* brookite TiO2 in Pbca, -0.75% biaxial strain in the (001) plane: CHGNet 0.3.0 (machine-learned potential) atomic volume 11.0 Å^3/atom [experimental value: unstrained TiO2 (Pbca): volume = 10.72 Å³/atom (diffraction)]
* Pd2AuTe6 in P-31c, trigonal: SevenNet-l3i5 (machine-learned potential) atomic volume 25.9 Å^3/atom
* Ruddlesden-Popper Sr2SnO4 in I4/mmm, tetragonal: PET-OMAD-S (machine-learned potential) atomic volume 14.7 Å^3/atom
* coronene (C24H12), under an applied pressure of 3 GPa: r2SCAN+D3(BJ)-ATM atomic volume 8.3 Å^3/atom [experimental value: C24H12 (P21/c) at ambient pressure: volume = 9.92 Å³/atom (diffraction)]
* V7Cr6 in R-3m, rhombohedral, biaxial ε_∥ = +1.5%, (0001) plane: DFT-PBEsol atomic volume 12.6 Å^3/atom
* BeCu2ZrS4 in C2, monoclinic: DFT-PBEsol atomic volume 18.0 Å^3/atom
* HfGeSi2O8 in I-4m2, tetragonal: SevenNet-l3i5+D3(BJ) (machine-learned potential) atomic volume 10.2 Å^3/atom
* NiAlAsSe in R3m: DFT (r2SCAN) atomic volume 20.5 Å^3/atom
* MoSi3C4 in Amm2, orthorhombic, under an applied pressure of 6 GPa: DFT (r2SCAN) atomic volume 10.8 Å^3/atom
* Sc3Ni2Ag in P4/mmm, tetragonal, biaxial ε_∥ = -2.4%, (100) plane: DFT-PBEsol atomic volume 16.2 Å^3/atom
* Sb3Se4 in R-3m, rhombohedral, under uniaxial strain of -3.6% in the [11-20] direction: r2SCAN+D3(BJ) atomic volume 27.5 Å^3/atom
* Bi2O2S in Pnnm, orthorhombic: DFT (r2SCAN) atomic volume 18.1 Å^3/atom